First-principles data

W3Si4 in I4/mmm, +2.25% shear strain between [110] and [001] by PBEsol => near-Fermi-level density of states (DOS, window half-width ≈ 0.2 eV) 0.167 states/eV per atom, E_strain 4.808 meV atom⁻¹, σ_shear 5.016 GPa
AuCuGa₄ in P4/mmm by rev-vdW-DF2 => near-Fermi-level density of states (DOS, window half-width ≈ 0.2 eV) 0.297 states/eV per atom
Ba₂AlTaO₆ in Fm3̄m, under 15 GPa by PBEsol (remark: without LO-TO splitting) => top zone-centre optical mode 862 1/cm
Al₂Ga₂Sb₃As in P3m1 by PBEsol => V/N 27.2 A^3/atom
NaBC in P6₃/mmc by r²SCAN+D3(BJ)-ATM => static ε_r 10.6
Bi₂O₂Se in I4/mmm by PBEsol (remark: without LO-TO splitting) => top zone-centre optical mode 433 1/cm
TaNi in P4/nmm by PBEsol => V/N 14.1 A^3/atom
AgTi4 in I4/mmm by PBEsol => K_0 118 GPa
LaRhBiO₆ in P312 by MACE-MPA-0 (machine-learned potential) => C44 44.13 GPa, Poisson's ratio (Hill) 0.352, speed of sound (longitudinal, polycrystalline) 4.929 km/s, transverse sound velocity v_t of the polycrystalline aggregate 2.353 km/s, elastic Debye temperature θ_D 320.9 K
RbAuSe2O8 in P-1 by SevenNet-0 (machine-learned potential) => K_0 10 GPa
Ir₃Cu in P4/mmm by r²SCAN+SOC => near-Fermi-level density of states (DOS, window half-width ≈ 0.2 eV) 0.693 states/eV per atom, average Fermi velocity 4.874 10⁵ m/s
1T-PtTe₂, +0.75% [11̄00]/[112̄0] shear strain by vdW-DF3-opt2 => near-Fermi-level density of states (DOS, window half-width ≈ 0.2 eV) 0.425 states/eV per atom, average Fermi velocity 5.552 10⁵ m/s, E_strain 0.228 meV atom⁻¹, σ_shear 0.387 GPa
Al3Ni2 in Immm, +1% biaxial strain in the (100) plane by r²SCAN (remark: without LO-TO splitting) => top zone-centre optical mode 360 1/cm
Ti₂TaAl₃ in Cmmm by HSE06 => near-Fermi-level density of states (DOS, window half-width ≈ 0.2 eV) 0.498 states/eV per atom
K2SnCl6 in P-3m1 by r²SCAN => V/N 28.3 A^3/atom [expt.: K2SnCl6 (P4/mnc): volume 27.61 Å³/atom (diffraction)]
Sc₂O₂S in Immm by PBEsol => ε_∞ (isotropic average) 5.471, zero-frequency electronic refractive index (directional average) 2.339